Calculated properties

DFT-PBEsol gives sodium tungsten nitride (Na$_{3}$WN$_{3}$) in Cc, no. 9 an effective mass of electrons of 0.81 mₑ.

DFT-PBE gives hafnium zirconium sulfide (HfZrS$_{4}$) in P$\bar{4}$m2, no. 115 a lowest optical-branch frequency at the BZ center (negative for an imaginary mode) of -67.11 1/cm.

PBE+D3(BJ) gives Sn$_{3}$S$_{4}$Se$_{2}$ in P$\bar{3}$m1, no. 164 a lattice parameter a of 3.725 Å, a unit-cell edge length c of 17.61 Å, a calculated density of 5.042 g/cc and a mean NN distance of 2.622 Å.

PBE+D3(BJ) gives K3SI in R3 an orientationally averaged effective hole mass (harmonic average) of 1.498 mₑ, a G$_{Hill}$ of 5.42 GPa, an isotropic Young's modulus in the Voigt–Reuss–Hill (VRH) scheme of 14.30 GPa, an elastic stiffness coefficient c$_{11}$ of 20.60 GPa and an elastic stiffness coefficient c$_{12}$ of 10.46 GPa.

PET-OMat-S (machine-learned potential) predicts that GaBNAs in R3m, no. 160 has an elastic stiffness coefficient c$_{44}$ of 64.83 GPa.

PBE+D3(BJ) gives WNbS$_{3}$Te in P3m1, no. 156 an electronic density of states near the Fermi level (within about 0.2 eV) of 0.696 states/eV per atom.

PET-OMAD-S (machine-learned potential) predicts that zirconium aluminum carbide (Zr$_{5}$Al$_{2}$C$_{3}$) in R$\bar{3}$m, no. 166 (remark: without LO-TO splitting) has a highest phonon wavenumber at q = 0 (without LO–TO splitting) of 577 1/cm.

DFT-PBE gives Tl$_{2}$In$_{2}$IClBr$_{2}$ in P4mm, no. 99 a heat of formation of -0.78 eV/atom.

HSE06@PBE gives Sn$_{2}$GeSiO$_{8}$ in C2, no. 5 a calculated direct gap E$_{g}$,dir of 4.452 eV.

SevenNet-l3i5 (machine-learned potential) predicts that tetragonal NbHfO₄ in I4₁md has a lowest optical-branch frequency at the BZ center (negative for an imaginary mode) of 67.73 1/cm.

revPBE gives barium tin telluride (BaSnTe$_{2}$) in R$\bar{3}$m, no. 166 a heat of formation of -1.08 eV/atom.

TPSS predicts that the Mn-Co-Pt compound Mn$_{2}$CoPt in P4/mmm, no. 123 has an electronic density of states near the Fermi level (within about 0.2 eV) of 0.471 states/eV per atom, a ⟨v$_{F}$⟩ of 3.653 10⁵ m/s, a spin polarization near E$_{F}$ of 82.92 % and a largest local spin magnetic moment μ$_{spin}$ of 3.427 μB.

DFT (LDA) predicts that titanium tungsten nitride (TiWN$_{2}$) in P$\bar{6}$m2, no. 187 (P$\bar{6}$m2-type order, 8% pairs of dissimilar atoms) has an electronic density of states near the Fermi level (within about 0.4 eV) of 0.550 states/eV per atom.

DFT-PBE predicts that In2ScAlN4 in Pm has an effective mass of electrons of 0.19 mₑ.

PET-MAD-S 1.6 (machine-learned potential) predicts that Sc$_{2}$Zn$_{2}$CP$_{2}$ in P$\bar{6}$m2, no. 187 (-3.6% (0001) biaxial strain) has a strain-induced change in total energy of 33.01 meV per atom and a ⟨σ$_{∥}$⟩ (tension positive) of -9.300 GPa.

DFT (LDA) gives tantalum niobium nitride (Ta$_{2}$NbN$_{3}$) in Pmc2$_{1}$, no. 26 (remark: doubtful: it includes the strain energy of another functional's geometry) a heat of formation of -1.77 eV/atom.

MACE-MPA-0+D3(BJ) (machine-learned potential) predicts that CdHgS2 in P3m1 has an atomic volume of 25.7 Å³ per atom.

DFT (LDA) predicts that an isolated sheet of WSeTe has a calculated E$_{g}$ of 1.26 eV.

PBEsol+SOC predicts that LiGa in Fd-3m (on the lattice of LiAl) (remark: doubtful) has an electronic density of states near the Fermi level (within about 0.2 eV) of 0.160 states/eV per atom.

SevenNet-l3i5 (machine-learned potential) predicts that γ-indium monoselenide (remark: doubtful: it includes the strain energy of another functional's geometry) has a heat of formation of -0.51 eV/atom. When InSe (R3m) is measured, the formation enthalpy is -118 kJ/mol (at 298 K).

PET-OMAD-S (machine-learned potential) predicts that ZrWO5 in Pmn21 (+3.6% biaxial strain in the (010) plane) has an atomic volume of 15.0 Å³ per atom.

PET-MAD-S 1.6 (machine-learned potential) predicts that K6ZnSe4 in P63mc (at 0.5 GPa) has an atomic volume of 31.5 Å³ per atom.

MACE-MPA-0 (machine-learned potential) gives ζ′-Au$_{5}$Sn (+1.6% (10$\bar{1}$0) biaxial strain) a strain-induced change in total energy of 1.712 meV per atom and a ⟨σ$_{∥}$⟩ (tension positive) of 0.974 GPa.

DFT-PBEsol gives hafnium zirconium oxide (HfZr$_{2}$O$_{6}$) in C2, no. 5 (uniaxial [100] strain of +2.4%) (remark: doubtful) an orientationally averaged effective hole mass (harmonic average) of 2.109 mₑ.